Calculated properties

According to optB88-vdW, CaP4Ru4Sr3 (I4mm, no. 107) has a density of states within about 0.4 eV of the Fermi level of 0.565 states/eV per atom. According to vdW-DF3-opt2, GaAlBSb3 (Cm) has a density of states within about 0.4 eV of the Fermi level of 0.062 states/eV per atom. According to HSE, In2NSb (P3m1, no. 156) (constrained to the In2NAs lattice) has a density of states within about 0.4 eV of the Fermi level of 0.184 states/eV per atom. According to GGA-PBEsol, Ge4Pb3Sn5 (Cm, no. 8) has a density of states within about 0.4 eV of the Fermi level of 0.230 states/eV per atom, a shear modulus (Hill average) of 19.09 GPa, a Young's modulus (Hill average) of 49.80 GPa, a Poisson's ratio (Hill average) of 0.304, a longitudinal speed of sound in a polycrystal of 3.227 km/s and a transverse speed of sound in a polycrystal of 1.712 km/s. According to GGA-PBEsol, Zr7TiC2N2 (Imm2) has a density of states within about 0.4 eV of the Fermi level of 0.627 states/eV per atom, a shear modulus (Hill average) of 94.44 GPa, a Young's modulus (Hill average) of 240.5 GPa, a highest zone-centre vibration of the computed cell of 604.0 cm⁻¹, an energy of mixing from Zr4CN and Ti4CN in the Cmmm structure of 26.24 meV/atom and a Poisson's ratio (Hill average) of 0.273. According to r2SCAN-L, Cu2HfRh2ScSi4 (C222, no. 21) has a density of states within about 0.4 eV of the Fermi level of 0.524 states/eV per atom. According to PBEsol+SOC, Au5W (P2/m, no. 10) has a density of states within about 0.4 eV of the Fermi level of 0.828 states/eV per atom. According to BEEF-vdW, GaNbNi4 (P-1, no. 2) (remark: doubtful: the average over energy may be far from the value at the Fermi level itself, and can even change the other way) has a density of states within about 0.4 eV of the Fermi level of 0.737 states/eV per atom. According to vdW-DF2, C8LaY3 (Immm, no. 71) has a density of states within about 0.4 eV of the Fermi level of 0.297 states/eV per atom. At the r²SCAN level, Ba3MgAg2 (P4/mmm) shows a density of states within about 0.4 eV of the Fermi level of 0.885 states/eV per atom. According to r²SCAN, AlFe6GaSi4 (I4/mmm, no. 139) (under uniaxial strain of -1.5% in the [001] direction) has a density of states within about 0.4 eV of the Fermi level of 0.573 states/eV per atom, an energy relative to the unstrained cell of 2.668 meV/atom and a uniaxial stress, positive in tension of -5.445 GPa. At the LDA (VWN) level, Al8BaCa3 (P3m1, no. 156) shows a density of states within about 0.4 eV of the Fermi level of 0.493 states/eV per atom. According to HSE, In3MgSc2 (P2/m, no. 10) has a density of states within about 0.4 eV of the Fermi level of 0.490 states/eV per atom. At the r2SCAN+D3(BJ) level, Hf2S4Se4SnTi (C2/m, no. 12) shows a density of states within about 0.4 eV of the Fermi level of 0.131 states/eV per atom and a highest zone-centre vibration of the computed cell of 343.5 cm⁻¹. At the GGA-PBEsol level, GeHfNi (Pnma, no. 62) shows a density of states within about 0.4 eV of the Fermi level of 0.397 states/eV per atom. At the HSE level, Zr8AlIn (P4/m) shows a density of states within about 0.4 eV of the Fermi level of 0.750 states/eV per atom, a shear modulus (Hill average) of 43.61 GPa, a Young's modulus (Hill average) of 113.4 GPa, a highest zone-centre vibration of the computed cell of 297.8 cm⁻¹, an energy of mixing from Zr4Al and Zr4In in the I4/m structure of -13.77 meV/atom and a Poisson's ratio (Hill average) of 0.301. According to GGA-PBEsol, N2STa3 (P6_3/mmc, no. 194) has a density of states within about 0.4 eV of the Fermi level of 0.512 states/eV per atom. According to MS2, AlAu (P-6m2) (1 + 1 superlattice) has a density of states within about 0.4 eV of the Fermi level of 0.324 states/eV per atom. According to DFT-LDA, cubic dizirconium carbide has a density of states within about 0.4 eV of the Fermi level of 0.481 states/eV per atom. According to HSE, rocksalt gallium phosphide has a density of states within about 0.4 eV of the Fermi level of 0.412 states/eV per atom and a highest zone-centre vibration of the computed cell of 279.5 cm⁻¹. In the lab, CoPt (P4/mmm) shows an ordered moment of 1.7 μB (for Co, on a powder). At the DFT-LDA level, L10 CoPt shows a density of states within about 0.4 eV of the Fermi level of 1.278 states/eV per atom, a spin polarisation near the Fermi level of -53.04 % and a largest spin moment on one atom of 1.804 μB. According to r²SCAN, Si2Ti2V (P4/mbm, no. 127) has a density of states within about 0.4 eV of the Fermi level of 0.562 states/eV per atom and a highest zone-centre vibration of the computed cell of 492.1 cm⁻¹. At the GGA-PBEsol level, Fe8SbAs3 (I4mm) shows a density of states within about 0.4 eV of the Fermi level of 0.985 states/eV per atom, a spin polarisation near the Fermi level of -47.04 %, a shear modulus (Hill average) of 32.63 GPa, a Young's modulus (Hill average) of 91.09 GPa, a highest zone-centre vibration of the computed cell of 312.7 cm⁻¹ and a largest spin moment on one atom of 2.468 μB. At the r²SCAN level, Ge2HfNbTa2 (Cmcm, no. 63) (2.5 GPa) shows a density of states within about 0.4 eV of the Fermi level of 0.400 states/eV per atom. According to GGA-PBEsol, Ag2InTi3 (P4/mmm, no. 123) has a density of states within about 0.4 eV of the Fermi level of 1.151 states/eV per atom, a spin polarisation near the Fermi level of 0.02 %, a highest zone-centre vibration of the computed cell of 260.2 cm⁻¹ and a largest spin moment on one atom of 0.705 μB. At the r2SCAN+D3(BJ)-ATM+SOC level, Nb3SSe7W (P3m1, no. 156) shows a density of states within about 0.4 eV of the Fermi level of 0.555 states/eV per atom. According to TM, Ni2Ti (Fd-3m, no. 227) has a density of states within about 0.4 eV of the Fermi level of 1.326 states/eV per atom. According to AM05, AgSO4 (silver(II) sulfate) (P-1, no. 2) (ε_biax = -1.5% in the (010) plane) has a density of states within about 0.4 eV of the Fermi level of 0.321 states/eV per atom. At the GGA-PBEsol level, In3GaN2Sb2 (Cm) shows a density of states within about 0.4 eV of the Fermi level of 0.192 states/eV per atom. At the GGA-PBEsol level, As4Fe3IrRb2 (C222, no. 21) (remark: doubtful) shows a density of states within about 0.4 eV of the Fermi level of 0.693 states/eV per atom, a shear modulus (Hill average) of 28.32 GPa, a Young's modulus (Hill average) of 71.57 GPa, a highest zone-centre vibration of the computed cell of 323.1 cm⁻¹, a largest spin moment on one atom of 1.418 μB and an energy of mixing from RbIr2As2 and RbFe2As2 in the I4/mmm structure of -9.159 meV/atom. According to r2SCAN+SOC, Nb3VW4Zr4 (P2/m, no. 10) has a density of states within about 0.4 eV of the Fermi level of 1.055 states/eV per atom. According to r2SCAN+rVV10+SOC, Ag5CuHf6 (Cmm2, no. 35) has a density of states within about 0.4 eV of the Fermi level of 0.489 states/eV per atom.